Task: estimate the DFT (LDA) result for CsCl-type CoGa.
Answer: volume 11.1 Å³/atom
In experiments on CoGa (Pm-3m), the volume is 11.92 Å³/atom (diffraction).

Q: What does AM05 give for hexagonal CeCuGe (P6$_{3}$/mmc) (+0.8% (0001) biaxial strain)?
A: The volume is 19.6 Å³/atom.
In experiments on unstrained CeCuGe (P63/mmc), the volume is 21.15 Å³/atom (diffraction).

Task: estimate the DFT-r2SCAN result for rhombohedral Rb$_{4}$MgP$_{2}$ (R$\bar{3}$m).
Answer: volume 41.2 Å³/atom

Q: What does DFT-PBEsol give for Sc5GaN6 (Pmmm)?
A: The volume is 10.9 Å³/atom.

Task: estimate the DFT-r2SCAN result for monoclinic MgIn$_{2}$S$_{2}$Te$_{2}$ (C2).
Answer: volume 30.9 Å³/atom

Task: estimate the DFT-HSE06 result for Z-phase TaCrN (P4/nmm) (-0.5% biaxial strain in the (100) plane).
Answer: volume 10.8 Å³/atom

Q: What does PET-OMat-S (machine-learned potential) give for orthorhombic LaAuZn$_{2}$Sn (Imm2)?
A: The volume is 22.4 Å³/atom.

Task: estimate the HSE06+D3 result for rhombohedral GaTe (R$\bar{3}$m).
Answer: volume 31.0 Å³/atom
Experiment gives GaTe (C2/m) a volume of 29.94 Å³/atom (diffraction).

Task: estimate the TPSS result for tetragonal TiAl$_{2}$Si (I$\bar{4}$m2).
Answer: volume 14.6 Å³/atom

Task: estimate the DFT-PBEsol result for monoclinic MgZnSeTe (Cc).
Answer: volume 27.2 Å³/atom

Q: What does DFT-PBEsol give for hcp Ru (P6$_{3}$/mmc) (ε_[0001] = -1.5%, uniaxial)?
A: The volume is 13.2 Å³/atom.
In the lab, unstrained Ru (P63/mmc) shows a volume of 13.55 Å³/atom (diffraction).

Task: estimate the DFT-PBEsol result for tetragonal Ba$_{3}$Lu$_{2}$S$_{6}$ (I4/mmm).
Answer: volume 28.2 Å³/atom